First-principles data

NbCu (R-3m, No. 166) / r²SCAN (remark: doubtful: it includes the strain energy of another functional's geometry) / formation energy: 0.3 eV atom⁻¹
NaNbO<sub>3</sub> (R3m, No. 160), +1.5% isotropic strain within the (0001) plane / PBE+D3(BJ)-ATM+SOC / E(ε) − E(0): 4.566 meV/atom / avg. in-plane stress (+ = tension): 3.808 GPa
GeSi3 (R3m), +1.5% biaxial strain in the (0001) plane, other dimensions held / GGA-PBEsol / softest optical mode frequency at q = 0 (negative if unstable): 91.72 cm⁻¹
Al<sub>4</sub>SeS<sub>3</sub> (P-6m2, No. 187) / PBE+D3(BJ) / hole eff. mass (directional harmonic avg.): 0.567 mₑ / relative energy vs. P3m1 ordering: -0.054 meV/atom
rock-salt GaN (Fm-3m) / HSE / computed lowest direct band-gap energy E<sub>dir</sub>: 4.118 eV; vs lab value: GaN (wurtzite, P63mc): band gap 3.4 eV (at Γ)
WTiSe3Te, sheet / r²SCAN / D(E) averaged from about 0.2 eV below to about 0.2 eV above E<sub>F</sub>: 0.442 states/eV per atom
K<sub>2</sub>Li<sub>3</sub>GaO<sub>4</sub> (P2<sub>1</sub>/c, No. 14), +1.6% biaxial (001) strain at constant perpendicular cell length / HSE06@PBE / computed lowest direct band-gap energy E<sub>dir</sub>: 4.915 eV
WO3 (Pm-3m), +2% biaxial strain in the (001) plane, other dimensions held / AM05 / E(ε) − E(0): 21.76 meV/atom / avg. in-plane stress (+ = tension): 12.39 GPa
LiAgCl<sub>2</sub> (R-3m, No. 166), uniaxial ε_[0001] = -3%, ε<sub>⊥</sub> = 0 / PBE+D3(BJ) / hole eff. mass (directional harmonic avg.): 0.959 mₑ / E(ε) − E(0): 3.570 meV/atom / uniaxial stress σ (positive in tension): -2.058 GPa
NdGa<sub>3</sub> (Pm-3m, No. 221), -1.6% isotropic strain within the (001) plane / WC / net magnetic moment μ: 0.0 Bohr magnetons per atom
Ba2ZrSnO6 (P4/mmm) / GGA-PBE / formation energy: -2.8 eV atom⁻¹
HfTa<sub>2</sub>C<sub>3</sub> (P-3m1, No. 164), -1.2% isotropic strain within the (0001) plane / LDA (VWN) / D(E) averaged from about 0.2 eV below to about 0.2 eV above E<sub>F</sub>: 0.286 states/eV per atom
TaMo<sub>3</sub>Te<sub>8</sub> (P-6m2, No. 187) / PET-OMat-S (machine-learned potential) (remark: doubtful: it includes the strain energy of another functional's geometry) / formation energy: -0.3 eV atom⁻¹
K<sub>2</sub>W<sub>3</sub>O<sub>9</sub> (P-3m1, No. 164), -1% [11-20] uniaxial strain / GGA-PBEsol / computed E<sub>gap</sub>: 0.0 eV
Cu<sub>2</sub>Sb<sub>2</sub>Se<sub>5</sub>, two-dimensional structure, biaxial in-plane strain ε = -1% / SevenNet-0 (machine-learned potential) / E(ε) − E(0): 1.060 meV/atom / average in-plane stress σ<sub>2D</sub> (+ tensile, − compressive): -1.188 N/m
VZrTi<sub>2</sub>Si<sub>8</sub> (Amm2, No. 38) / PET-MAD-S 1.6 (machine-learned potential) / bulk modulus K: 131 GPa
HgInAlTe<sub>4</sub> (I-4, No. 82), -1.2% [110] uniaxial strain / PBE+D3 / computed E<sub>gap</sub>: 1.1 eV
MnCoPdPt (Pmm2) / GGA-PBEsol (remark: not the ground state) / net magnetic moment μ: 1.6 Bohr magnetons per atom
BN, sheet, +2% biaxial strain in its plane / GGA-PBE (remark: without LO-TO splitting) / highest-frequency Γ mode without LO–TO splitting: 1237 cm⁻¹
ZnSiN<sub>2</sub> (P-6m2, No. 187), pressure: 1.5 GPa / rev-vdW-DF2 / average volume per atom: 12 Å³/atom
Zr<sub>2</sub>AlC MAX phase (P6<sub>3</sub>/mmc, No. 194), -3% biaxial (0001) strain at constant perpendicular cell length / LDA / D(E) averaged from about 0.2 eV below to about 0.2 eV above E<sub>F</sub>: 0.398 states/eV per atom
Ti (Fm-3m) / EAM (force field) / average volume per atom: 18 Å³/atom; vs lab value: Ti (P63/mmc): volume 17.64 Å³/atom (diffraction)
TaVW2S8 (Pmm2), on the lattice of TaNbW2S8 / PBE+D3(BJ) / D(E) averaged from about 0.4 eV below to about 0.4 eV above E<sub>F</sub>: 0.283 states/eV per atom / spin polarisation near the Fermi level: -16.52 % / largest single-site spin moment (m<sub>max</sub>): 0.907 μB
Co<sub>6</sub>B<sub>2</sub>Pb<sub>5</sub> (P-62m, No. 189) / GGA-PBE / average volume per atom: 16 Å³/atom